As measured, unstrained HfFeGe (P-62m) has c = 3.733 Å (Guinier powder X-ray diffraction). PBEsol gives HfFeGe [P-62m, hexagonal] (-3% isotropic strain within the (10-10) plane) a lattice constant c of 3.574 Å, a density of 11.94 g/cm³, a mean distance to the nearest neighbour of 2.471 Å, a shortest distance from Fe to its first shell of neighbours of 2.342 Å, a longest distance from Fe to its first shell of neighbours of 2.975 Å and a strain normal to the (10-10) plane of 2.923 %.
Experiment gives unstrained NbMn2 (MgZn2 type (C14), P63/mmc) a = 4.891, c = 7.969 Å. PBE gives C14 NbMn2 (uniaxially strained by -1.5% along [11-20]) a lattice constant c of 7.919 Å, a density of 8.563 g/cm³, a mean distance to the nearest neighbour of 2.493 Å, a shortest distance from Mn to its first shell of neighbours of 2.297 Å, a longest distance from Mn to its first shell of neighbours of 2.473 Å and a mean transverse strain of 0.542 %.
PBEsol predicts that Ga5As4Sb [R3m] (+2.4% uniaxial strain along [0001]) has a lattice constant c of 51.07 Å, a density of 5.282 g/cm³, a mean distance to the nearest neighbour of 2.490 Å, a shortest distance from Sb to its first shell of neighbours of 2.570 Å, a longest distance from Sb to its first shell of neighbours of 2.683 Å and a mean transverse strain of -0.433 %.
PBEsol gives La2ScAlO6 [R-3, rhombohedral] (uniaxially strained by +1% along [1-100]) a lattice constant c of 13.44 Å, a density of 6.191 g/cm³, a mean distance to the nearest neighbour of 2.023 Å, a shortest distance from La to its first shell of neighbours of 2.382 Å, a longest distance from La to its first shell of neighbours of 2.495 Å and a mean transverse strain of -0.280 %.
PBE predicts that Mg2AsBr [R-3m, rhombohedral] (+0.5% isotropic strain within the (10-10) plane) has a lattice constant c of 19.83 Å, a density of 3.605 g/cm³, a mean distance to the nearest neighbour of 2.743 Å, a shortest distance from As to its first shell of neighbours of 2.645 Å, a longest distance from As to its first shell of neighbours of 2.649 Å and a strain normal to the (10-10) plane of -0.580 %.
PBEsol predicts that Fe6PtNi [P4/mmm, tetragonal] (uniaxially strained by -0.5% along [100]) has a lattice constant c of 6.229 Å, a density of 10.37 g/cm³, a mean distance to the nearest neighbour of 2.467 Å, a shortest distance from Pt to its first shell of neighbours of 2.543 Å, a longest distance from Pt to its first shell of neighbours of 3.115 Å and a mean transverse strain of 0.197 %.
PBEsol gives Ru7Rh3 [P3m1, trigonal] (+1% isotropic strain within the (10-10) plane) a lattice constant c of 21.54 Å, a density of 12.44 g/cm³, a mean distance to the nearest neighbour of 2.629 Å, a shortest distance from Rh to its first shell of neighbours of 2.658 Å, a longest distance from Rh to its first shell of neighbours of 2.735 Å and a strain normal to the (10-10) plane of -0.659 %.
LDA gives In2PAs [P-4m2, tetragonal] (-1% isotropic strain within the (100) plane) a lattice constant c of 5.870 Å, a density of 5.403 g/cm³, a mean distance to the nearest neighbour of 2.543 Å, a shortest distance from In to its first shell of neighbours of 2.526 Å, a longest distance from In to its first shell of neighbours of 2.591 Å and a strain normal to the (100) plane of 0.746 %.
PBE+D3(BJ) gives Bi2Sb2Se3Te3 [R3m, rhombohedral] (uniaxially strained by -1% along [11-20]) a lattice constant c of 58.52 Å, a density of 7.172 g/cm³, a mean distance to the nearest neighbour of 2.976 Å, a shortest distance from Sb to its first shell of neighbours of 2.975 Å, a longest distance from Sb to its first shell of neighbours of 3.017 Å and a mean transverse strain of 0.330 %.
PBEsol gives Pb2AsTaO6 [Amm2, orthorhombic] (remark: doubtful) a lattice constant c of 6.202 Å.
Experimentally, unstrained BaSnGe3O9 (P-6c2) has a = 6.894, c = 10.233 Å (diffraction). PBEsol gives BaSnGe3O9 [P-6c2, hexagonal] (+2.4% isotropic strain within the (10-10) plane) a lattice constant c of 10.58 Å, a density of 4.671 g/cm³, a mean distance to the nearest neighbour of 1.851 Å, a shortest distance from Ba to its first shell of neighbours of 2.778 Å, a longest distance from Ba to its first shell of neighbours of 2.847 Å and a strain normal to the (10-10) plane of -2.308 %.
Experimentally, unstrained Fe (α, Im-3m) has a density of 7.87 g/cm³. PBE predicts that Fe [I4/mmm, tetragonal] (uniaxially strained by -0.8% along [100]) has a lattice constant c of 3.688 Å, a density of 8.673 g/cm³, a mean distance to the nearest neighbour of 2.399 Å, a shortest distance from Fe to its first shell of neighbours of 2.399 Å, a longest distance from Fe to its first shell of neighbours of 2.510 Å and a mean transverse strain of 0.131 %.
Measurements on SiO2 (C2221) find a = 5.034, b = 8.755, c = 8.212 Å (diffraction, on the paper's own axes). PBE predicts that orthorhombic tridymite (SiO2) [C2221, orthorhombic] (uniaxially strained by +1.5% along [100]) (remark: doubtful) has a lattice constant c of 8.442 Å.
PBEsol gives ScGaN2 [R-3m, rhombohedral] (uniaxially strained by +1.5% along [11-20]) a lattice constant c of 14.75 Å, a density of 5.710 g/cm³, a mean distance to the nearest neighbour of 2.129 Å, a shortest distance from Ga to its first shell of neighbours of 2.109 Å, a longest distance from Ga to its first shell of neighbours of 2.180 Å and a mean transverse strain of -0.397 %.
PBEsol gives MgZnO2 [P4/mmm, tetragonal] (uniaxially strained by -3% along [100]) a lattice constant c of 4.285 Å, a density of 5.362 g/cm³, a mean distance to the nearest neighbour of 2.098 Å, a shortest distance from Mg to its first shell of neighbours of 2.098 Å, a longest distance from Mg to its first shell of neighbours of 2.142 Å and a mean transverse strain of 0.785 %.
r2SCAN predicts that Y5Pb3 [P63/mcm, hexagonal] (+1% isotropic strain within the (10-10) plane) has a lattice constant c of 6.727 Å, a density of 7.416 g/cm³, a mean distance to the nearest neighbour of 3.140 Å, a shortest distance from Y to its first shell of neighbours of 3.094 Å, a longest distance from Y to its first shell of neighbours of 4.001 Å and a strain normal to the (10-10) plane of -0.504 %.
In experiments on BN (P-6m2), a = 2.504, c = 6.674 Å (α-BN, graphite type). rVV10 gives BN [P-6m2] (remark: doubtful) a lattice constant c of 6.628 Å.
In experiments on unstrained Si (phase not stated), the density is 2.33 g/cm³ (p+ diffused layer). In experiments on unstrained Si (δ, hP4, P63/mmc), a = 3.8, c = 6.28 Å (metastable, decompressed from β-Si). PBE gives hexagonal diamond Si (-1% isotropic strain within the (10-10) plane) a lattice constant c of 6.299 Å, a density of 2.320 g/cm³, a mean distance to the nearest neighbour of 2.349 Å, a shortest distance from Si to its first shell of neighbours of 2.349 Å, a longest distance from Si to its first shell of neighbours of 2.362 Å and a strain normal to the (10-10) plane of 0.468 %.
Measurements on unstrained K2As2SnS6 (P-3) find a = 6.717, c = 7.204 Å (293 K, diffraction). Measurements on unstrained K2As2SnS6 (phase not stated) find a density of 3.18 g/cm³ (calculated from X-ray cell). PBEsol gives K2As2SnS6 [P-3, trigonal] (uniaxially strained by -1.5% along [11-20]) a lattice constant c of 7.237 Å, a density of 3.246 g/cm³, a mean distance to the nearest neighbour of 2.460 Å, a shortest distance from S to its first shell of neighbours of 2.277 Å, a longest distance from S to its first shell of neighbours of 2.575 Å and a mean transverse strain of 0.476 %.
PBEsol predicts that Cd3S2Se [P3m1, trigonal] (-3% isotropic strain within the (10-10) plane) has a lattice constant c of 19.82 Å, a density of 5.312 g/cm³, a mean distance to the nearest neighbour of 2.516 Å, a shortest distance from S to its first shell of neighbours of 2.496 Å, a longest distance from S to its first shell of neighbours of 2.528 Å and a strain normal to the (10-10) plane of 3.476 %.
PBEsol predicts that TaNbS2F4 [P4/mmm] (-2% uniaxial strain along [100]) has a lattice constant c of 9.354 Å, a density of 4.563 g/cm³, a mean distance to the nearest neighbour of 2.080 Å, a shortest distance from Nb to its first shell of neighbours of 1.985 Å, a longest distance from Nb to its first shell of neighbours of 2.028 Å and a mean transverse strain of 0.119 %.
LDA gives Tl5Bi3 [I4/mcm] (+0.75% uniaxial strain along [100]) a lattice constant c of 13.86 Å, a density of 11.74 g/cm³, a mean distance to the nearest neighbour of 3.234 Å, a shortest distance from Tl to its first shell of neighbours of 3.169 Å, a longest distance from Tl to its first shell of neighbours of 3.875 Å and a mean transverse strain of -0.334 %.
PBEsol gives Cu2ZnHfS4 [I-4, tetragonal] (uniaxially strained by +2% along [110]) a lattice constant c of 10.68 Å, a density of 5.362 g/cm³, a mean distance to the nearest neighbour of 2.305 Å, a shortest distance from Cu to its first shell of neighbours of 2.286 Å, a longest distance from Cu to its first shell of neighbours of 2.290 Å and a mean transverse strain of -0.758 %.
PBEsol predicts that Ba10N5ClBr4 [R-3m, rhombohedral] (uniaxially strained by +1.5% along [11-20]) has a lattice constant c of 116.6 Å, a density of 5.220 g/cm³, a mean distance to the nearest neighbour of 2.924 Å, a shortest distance from N to its first shell of neighbours of 2.768 Å, a longest distance from N to its first shell of neighbours of 2.810 Å and a mean transverse strain of -0.464 %.
Experimentally, unstrained Ti (P63/mmc) has a density of 4.5 g/cm³ (298 K). Experimentally, unstrained Ti (ω, P6/mmm) has a = 4.625, c = 2.813 Å. PBE predicts that Ti [P6/mmm, hexagonal] (uniaxially strained by +1% along [11-20]) has a lattice constant c of 2.828 Å, a density of 4.613 g/cm³, a mean distance to the nearest neighbour of 2.697 Å, a shortest distance from Ti to its first shell of neighbours of 2.632 Å, a longest distance from Ti to its first shell of neighbours of 3.013 Å and a mean transverse strain of -0.256 %.
PBE predicts that HfSiC2 [P63mc, hexagonal] (remark: doubtful) has a lattice constant c of 11.18 Å.
In experiments on unstrained ZrCo3B2 (P6/mmm), a = 4.863, c = 3.043 Å (diffraction). PBEsol predicts that ZrCo3B2 [P6/mmm, hexagonal] (uniaxially strained by +2% along [11-20]) has a lattice constant c of 2.957 Å, a density of 7.934 g/cm³, a mean distance to the nearest neighbour of 2.161 Å, a shortest distance from B to its first shell of neighbours of 2.033 Å, a longest distance from B to its first shell of neighbours of 2.043 Å and a mean transverse strain of -0.613 %.
Measurements on unstrained LiZnSb (GaGeLi type, P63mc) find a density of 5.222 g/cm³. r2SCAN predicts that LiZnSb [P4/nmm, tetragonal] (+1% isotropic strain within the (100) plane) has a lattice constant c of 6.909 Å, a density of 5.063 g/cm³, a mean distance to the nearest neighbour of 2.785 Å, a shortest distance from Sb to its first shell of neighbours of 2.741 Å and a longest distance from Sb to its first shell of neighbours of 3.093 Å.
PBE gives Sr2HfSnO6 [I4/m] (-2% uniaxial strain along [110]) a lattice constant c of 8.347 Å, a density of 6.911 g/cm³, a mean distance to the nearest neighbour of 2.176 Å, a shortest distance from Sr to its first shell of neighbours of 2.622 Å, a longest distance from Sr to its first shell of neighbours of 2.861 Å and a mean transverse strain of 0.427 %.
In the lab, unstrained LuOs3B2 (hexagonal CeCo3B2 type, P6/mmm) shows a = 5.457, c = 3.052 Å. r2SCAN gives LuOs3B2 [P6/mmm, hexagonal] (-1.6% isotropic strain within the (10-10) plane) a lattice constant c of 2.963 Å, a density of 16.48 g/cm³, a mean distance to the nearest neighbour of 2.302 Å, a shortest distance from B to its first shell of neighbours of 2.169 Å, a longest distance from B to its first shell of neighbours of 2.170 Å and a strain normal to the (10-10) plane of 1.549 %.
r2SCAN predicts that Hf3TiAl2C2 [P3m1, trigonal] (-1.5% isotropic strain within the (10-10) plane) has a lattice constant c of 13.96 Å, a density of 8.857 g/cm³, a mean distance to the nearest neighbour of 2.374 Å, a shortest distance from Hf to its first shell of neighbours of 2.225 Å, a longest distance from Hf to its first shell of neighbours of 2.253 Å and a strain normal to the (10-10) plane of 0.672 %.
r2SCAN predicts that ScTaO4 [I-4m2] (-3% uniaxial strain along [100]) has a lattice constant c of 10.49 Å, a density of 6.108 g/cm³, a mean distance to the nearest neighbour of 1.980 Å, a shortest distance from Ta to its first shell of neighbours of 1.945 Å, a longest distance from Ta to its first shell of neighbours of 2.006 Å and a mean transverse strain of 1.115 %.